Simulation summary

We ran r²SCAN on monoclinic Rb$_{2}$KScF$_{6}$ (remark: without LO-TO splitting) and found that its ω$_{max}$(Γ) is 503 cm-1. Experimentally, Rb2KScF6 (Fm-3m) has a highest zone-centre phonon of 505 cm⁻¹ (295 K, Raman scattering).
We ran r2SCAN+SOC on Y2Ru3Ge5 (Ibam) (remark: The undoped crystal's own electrons and holes change the coefficient by 10 μV/K or more up to 10²⁰ per cm³ at 300 K, up to 10²¹ at 600 K and up to 10²¹ at 900 K, and the second set's often at heavier doping and lower temperature too. Those values hang on the overlap, and on giving electrons and holes the same relaxation time. HSE06 gives these bands no gap) and found that its intrinsic Seebeck coefficient at 300 K is 7 μV K⁻¹, its intrinsic Seebeck coefficient at 600 K is 9 μV K⁻¹ and its intrinsic Seebeck coefficient at 900 K is 10 μV K⁻¹.